Computed values

NaICl₂ (space group R3̄m) / GW (G0W0 from LDA) / theoretical band gap E_g: 3.77 eV
Ga2TeSe (space group R3m), at 2 GPa / r²SCAN+D4 / theoretical band gap E_g: 0.40 eV; vs observed: GaTe0.5Se0.5 (alloy, monoclinic, C2/m): band gap 1.8 eV (nanostructure, photoluminescence)
NbLi₅O₅ (space group C2/m) / GGA-PBEsol / theoretical band gap E_g: 3.15 eV
4H-SiC / PBE0@PBE / theoretical band gap E_g: 3.84 eV; vs observed: band gap 3.3 eV (4H)
SnMg₂SiP₄ (space group I4̄) / PBEsol+D3(BJ) / theoretical band gap E_g: 1.63 eV
ZnCd₂BeSe₄ (space group Pm), -0.75% biaxial strain parallel to (100) / PBE0@PBE / theoretical band gap E_g: 2.50 eV
TiW₂HfSi₄ (space group Pm), +1% biaxial strain parallel to (001) / GGA-PBEsol / theoretical band gap E_g: 0.00 eV
Sc₂Te₂Se (space group I4̄m2) / HSEsol / theoretical band gap E_g: 0.00 eV
Au₂Te₂S, 2D slab / LDA (VWN)+SOC / theoretical band gap E_g: 0.00 eV
YAl2 (space group Fd-3m), at 0.5 GPa / GGA-PBEsol / theoretical band gap E_g: 0.00 eV; vs observed: YAl2 (Fd-3m) at ambient pressure: band gap 0 eV (a metal, no gap)
SiO2 (space group P6222), +1% biaxial strain in the (0001) plane / PBE0@PBE / theoretical band gap E_g: 8.19 eV; vs observed: unstrained SiO2 (phase not stated): band gap 9.0 eV (300 K)
WZ AlAs, +1.5% biaxial strain parallel to (0001) / rev-vdW-DF2 / theoretical band gap E_g: 1.49 eV; vs observed: unstrained AlAs (zincblende, F-43m): band gap 2.15 eV (300 K, indirect, excitonic gap, photoluminescence)
CoMn (space group Pm3̄m), +3% biaxial strain parallel to (111) / DFT-LDA / theoretical band gap E_g: 0.00 eV
IrRuSi₄ (space group P4/mmm), (110) plane strained biaxially by +2%, remaining dimensions unchanged / GGA-PBE / theoretical band gap E_g: 0.00 eV
MoWS₂Se₂ (space group P6̄m2), +3% biaxial strain parallel to (0001) / HSE / theoretical band gap E_g: 0.25 eV; vs observed: MoWS2Se2 (alloy, P63/mmc): optical gap 1.74 eV (nanostructure, UV-Vis absorbance)
La2AgAl (space group P4/mmm), at 6 GPa / DFT-LDA / theoretical band gap E_g: 0.00 eV